Computed values

Calculations on NaLiI6O16 (P-4, tetragonal) (at 10 gigapascals) with DFT (PBE) yield a V/N of 12.7 Å³ per atom. With DFT-LDA, we obtain for HS (Fm-3m) a V/N of 9.0 Å³ per atom. Calculations on LiSb2NbO6 (P4mm) with SevenNet-0+D3(BJ) (machine-learned potential) yield a V/N of 14.6 Å³ per atom. With PET-OMAD-S (machine-learned potential), we obtain for ZrTi4Nb3N8 (R3m, rhombohedral) (at 10 gigapascals) a V/N of 9.7 Å³ per atom. Calculations on trigonal tellurium with WC yield a V/N of 31.8 Å³ per atom. Experiment gives Te (P3221) a volume of 33.99 Å³/atom (diffraction). With PET-MAD-S 1.6 (machine-learned potential), we obtain for Pb2GaVO6 (P4/mmm, tetragonal) (at 8 gigapascals) a V/N of 11.2 Å³ per atom. Calculations on HfTiN (Cmmm, orthorhombic) (-1% [010] uniaxial strain) with DFT (PBEsol) yield a V/N of 13.5 Å³ per atom. With PBE+U, we obtain for CsTi3VO9 (Pmn21) a V/N of 13.1 Å³ per atom.